Calculations on zinc-blende ZnSe (F-43m) with LDA yield a theoretical energy gap of 1.26 eV. Experiment gives it a band gap of 2.58 eV (298 K, direct). Calculations on w-BN (P63mc, #186) with GGA-PBEsol yield a theoretical energy gap of 5.09 eV. Experimentally, BN (hexagonal, P63/mmc) has a band gap of 5.9 eV (direct). With GGA-PBE, we obtain for TaZrHf2O8 (C222, #21) a theoretical energy gap of 0.00 eV. Calculations on WV4TaC6 (P-6, #174) with GGA-PBEsol yield a theoretical energy gap of 0.00 eV. With HSE06@PBE, we obtain for GaIn3Se4 (P3m1, #156) (+1% isotropic strain within the (0001) plane) a theoretical energy gap of 0.77 eV. With GW (G0W0@PBE), we obtain for WMoS4 (P-6m2) (+1.8% shear strain between [1-100] and [0001]) a theoretical energy gap of 1.27 eV. Measurements on unstrained WMoS4 (alloy, P63/mmc) find a band gap of 1.4 eV (photoluminescence at ambient conditions). Calculations on beta-Ag2Te (-4.5% isotropic strain within the (010) plane) with HSEsol yield a theoretical energy gap of 0.00 eV. In the lab, unstrained Ag2Te (P21/c) shows a band gap of 0.01 eV (absorption derived from THz-to-UV reflectivity). With PBE0, we obtain for scheelite-type VYO4 a theoretical energy gap of 5.09 eV. Experiment gives VYO4 (zircon, I41/amd) a band gap of 3.8 eV (single crystal, optical absorption and reflectance). With r²SCAN, we obtain for Pb4Sn4C5Ge3 (P3m1, #156) a theoretical energy gap of 0.00 eV. Calculations on InY3P4 (Pm-3m, #221) with HSEsol yield a theoretical energy gap of 0.00 eV. Calculations on Al2PAs (R3m, #160) (-2.4% isotropic strain within the (0001) plane) with HSE06@PBE yield a theoretical energy gap of 1.83 eV. Calculations on Al2Se2Te (R-3m, #166) with HSEsol yield a theoretical energy gap of 0.00 eV. With SCAN, we obtain for Ti4AlCN4 (R3m) a theoretical energy gap of 0.00 eV. Calculations on VTaO5 (Pm, #6) (4.5 GPa) with HSE yield a theoretical energy gap of 2.24 eV. With HSE06@PBE, we obtain for Al2Ga2PAs3 (Cm, #8) (uniaxial strain ∥ [100]: -1%) a theoretical energy gap of 1.75 eV. Calculations on RuHfPb2O6 (I4/m, #87) with HSE03 yield a theoretical energy gap of 0.00 eV. Calculations on AuTi3C (Pm-3m, #221) with GGA-PBEsol yield a theoretical energy gap of 0.00 eV. Calculations on Hg4KAs3 (P4/mmm, #123) with GGA-PBEsol yield a theoretical energy gap of 0.00 eV. Calculations on Ir11Ni (P-6m2) (-1.2% uniaxial strain along [1-100]) with LDA yield a theoretical energy gap of 0.00 eV. Calculations on Hf3PbSr2O9 (P4/mmm, #123) (4 GPa) with HSE yield a theoretical energy gap of 4.37 eV. With r²SCAN, we obtain for a 2D slab of Hf2S3Se a theoretical energy gap of 1.33 eV. Calculations on KCsCl2 (R-3m, #166) (2 GPa) with PBE0@PBE yield a theoretical energy gap of 7.41 eV. With GW (G0W0@PBE), we obtain for TaScO4 (P-4m2, #115) a theoretical energy gap of 3.99 eV. Calculations on 211 MAX phase AlNb2C (3 GPa) with GGA-PBE yield a theoretical energy gap of 0.00 eV. As measured, AlNb2C (MAX phase, P63/mmc) at ambient pressure has a band gap of 0 eV (a metal, no gap).